compound & space group & system & functional & remark & result & measured \\
\hline
rhombohedral Sc$_{2}$O$_{3}$ & R$\bar{3}$c & at 6 GPa & HSE06 & - & calculated smallest valence-to-conduction band gap at the same k-point 6.320 eV & Sc2O3 (bixbyite, Ia-3) at ambient pressure: band gap 6.3 eV \\
hexagonal SrTiN$_{2}$ & P$\bar{6}$m2 & - & PBEsol & - & volume 15.5 Å³/atom & - \\
MoS$_{2}$ & - & sheet, +2.4% biaxial strain in its plane & PBE & - & valence band maximum below the vacuum level 5.77 eV & - \\
KMo3Te3 & P63/m & - & LDA & - & crystallographic density D$_{x}$ 6.806 g/cm^3; average distance from each atom to its closest neighbor 2.819 Å; a-axis length 9.391 Å; c lattice constant 4.534 Å; average distance from the Te site to its 4 nearest neighbors 2.823 Å & a = 9.597 Å \\
tetragonal GeZn$_{2}$PSb & P4mm & at 6 GPa & LAK & - & N(E) within ~0.2 eV of E$_{F}$ 0.322 states/eV per atom & - \\
cubic Nb$_{2}$Cd$_{3}$Bi$_{4}$ & P$\bar{4}$3m & - & MACE-MPA-0 (machine-learned potential) & - & volume 31.8 Å³/atom & - \\
monoclinic ZrCl$_{4}$ & P2/c & - & r2SCAN+D3(BJ) & doubtful & hole effective mass (harmonic mean over directions) 1.811 m₀ & - \\
trigonal In$_{2}$GaAlO$_{4}$ & P312 & - & MACE-MPA-0 (machine-learned potential) & - & volume 12.9 Å³/atom & - \\
hexagonal PbZnSe$_{2}$ & P$\bar{6}$m2 & at 1.5 GPa & rev-vdW-DF2 & - & a-axis length 4.008 Å; c lattice constant 16.81 Å; crystallographic density D$_{x}$ 6.115 g/cm^3; average distance from each atom to its closest neighbor 2.558 Å; minimum first-shell coordination distance d$_{min}$ of Pb 2.809 Å; maximum first-shell Pb–neighbour separation r$_{max}$ 2.809 Å & - \\
rhombohedral BiFeO3 & R3c & - & r²SCAN & - & maximum local spin moment 3.973 μB & ordered moment 4.11 μB (rhombohedrally distorted perovskite, single crystal, for Fe) \\
HgZn3Se4 & P3m1 & - & PET-OMAD-S (machine-learned potential) & - & ΔH$_{f}$ -0.53 eV per atom & - \\
fcc Ni & - & - & RPBE & - & volume 11.4 Å³/atom & volume 10.94 Å³/atom (293 K, diffraction) \\
B1 LuN & - & - & PBEsol & - & calculated E$_{g}$ 0.00 eV & band gap 1.6 eV (rock-salt) \\
WO3 & Pm-3m & -1.5% uniaxial strain along [001] & vdW-DF-cx & doubtful & hole effective mass (harmonic mean over directions) 1.633 m₀ & - \\
trigonal ZrSiO$_{4}$ & P$\bar{3}$m1 & - & HSE06 & - & calculated smallest valence-to-conduction band gap at the same k-point 5.327 eV & - \\
rhombohedral MgZnO$_{2}$ & R3m & -1.2% biaxial strain in the (0001) plane & rigid-ion Morse (force field) & - & volume 11.7 Å³/atom & - \\
rhombohedral Ga$_{7}$Te$_{10}$ & R32 & - & r²SCAN & - & volume 32.5 Å³/atom & volume 31.10 Å³/atom (diffraction) \\
trigonal CdZn$_{3}$O$_{4}$ & P3m1 & - & PBEsol & - & ΔH$_{f}$ -1.34 eV per atom & - \\
beta-PbO$_{2}$ & P4$_{2}$/mnm & - & PBE & - & a-axis length 5.084 Å; c lattice constant 3.443 Å; crystallographic density D$_{x}$ 8.926 g/cm^3; average distance from each atom to its closest neighbor 2.207 Å; minimum first-shell coordination distance d$_{min}$ of O 2.207 Å; maximum first-shell O–neighbour separation r$_{max}$ 2.214 Å & a = 4.946, c = 3.379 Å (rutile), density 9.37 g/cm³ (298 K) \\
cubic ZnTe & F$\bar{4}$3m & +2.4% biaxial strain in the (001) plane & PBE & - & calculated smallest valence-to-conduction band gap at the same k-point 0.858 eV & unstrained ZnTe (F-43m): band gap 2.26 eV (bulk) \\
cubic GaAs & F$\bar{4}$3m & on the lattice of GaP & PBEsol & - & hole effective mass (harmonic mean over directions) 0.143 m₀ & unstrained GaAs (F-43m): hole mass 0.51 m_e (300 K) \\
2H-AgCoO2 & P63/mmc & - & r²SCAN & - & lowest zone-centre optic mode frequency (negative when imaginary) 38.68 cm⁻¹ & - \\
trigonal In$_{2}$CeAs$_{2}$ & P$\bar{3}$m1 & - & PBE & - & magnetization M 0.24 μB/atom & - \\
orthorhombic Ru$_{2}$SbS & Pmm2 & - & PBEsol & doubtful: it includes the strain energy of another functional's geometry & ΔH$_{f}$ -0.02 eV per atom & - \\